Crystal & Space group & Functional & Cell volume per atom [Å3/atom] & measured \\
\hline
nadorite (PbSbO$_2$Cl) & - & PBE & 20 & volume 18.69 Å³/atom (diffraction) \\
rhombohedral GaInSc$_2$O$_6$ & R3, #146 & SevenNet-l3i5+D3(BJ) (machine-learned potential) & 12 & - \\